Computed values

| Compound | Space group | System | Functional | Remark | Result | experiment |
|---|---|---|---|---|---|---|
| tetragonal HfMgTi2Sb2 | I4mm, no. 107 | in the HfMgTi2Bi2 lattice | DFT-PBEsol | - | Voigt–Reuss–Hill shear modulus 30.27 GPa; Young's modulus (Voigt–Reuss–Hill average) 79.00 GPa; C11 98.83 GPa; C12 48.11 GPa; C13 44.78 GPa; C33 139.8 GPa | - |
| cubic MnRh2Ga | Fm-3m, no. 225 | - | DFT-HSE06 | - | net spin moment 1.2 μB per atom | - |
| orthorhombic BaCa3S4 | Cmmm, no. 65 | - | PET-OMat-S (machine-learned potential) | - | Voigt–Reuss–Hill shear modulus 33.11 GPa; Young's modulus (Voigt–Reuss–Hill average) 81.90 GPa; Hill-averaged Poisson ratio 0.237; longitudinal acoustic velocity (polycrystalline average) 5.580 km s⁻¹; speed of sound (shear waves, polycrystal) 3.276 km s⁻¹; ΘD (elastic) 365.1 K | - |
| Pb4GeS4Se | R3m | - | DFT-HSE06 | - | V/N 26 Å³ per atom | - |
| monoclinic Mg2Hg5STe6 | Cm, no. 8 | - | DFT-r2SCAN | doubtful: two programs disagree under PBEsol | V/N 33 Å³ per atom | - |
| cubic BaNbO3 | - | under 12 GPa pressure | DFT-PBEsol | - | V/N 13 Å³ per atom | BaNbO3 (Pm-3m) at ambient pressure: volume = 13.18 Å³/atom (diffraction) |
| AsPTe3 | C2/m | - | HSE06+D3(BJ) | - | calculated band gap 0.2 eV | - |
| hexagonal Hf2Ti2Al3 | P6/mmm, no. 191 | under uniaxial strain of +1.5% in the [1-100] direction | AM05 | - | mean density of states in a window of roughly ±0.2 eV centred on EF 0.504 states/eV per atom | - |
| monoclinic BaSrMgGa2Sb4 | Cm, no. 8 | - | SevenNet-l3i5 (machine-learned potential) | doubtful: it relaxed to a cell whose proportions differ from the given one's by over 8% | V/N 30 Å³ per atom | - |
| FeSi-type RuSi | - | under uniaxial strain of +1.6% in the [110] direction | DFT (LDA) | - | calculated band gap 0.1 eV | unstrained RuSi (P213): band gap = 0.31 eV (activated resistivity) |
| monoclinic Na4MgSi2Se6 | C2, no. 5 | under uniaxial strain of -2% in the [100] direction | optB88-vdW | - | calculated band gap 3.0 eV | unstrained Na4MgSi2Se6 (C2): band gap = 2.85 eV (UV-vis-NIR diffuse reflectance) |
| Pd7Li3 | C2/m | on the lattice of Ni7Li3 | OFR2 | doubtful: a control may not isolate what it is meant to, or may not be quite as described | mean density of states in a window of roughly ±0.2 eV centred on EF 0.612 states/eV per atom | - |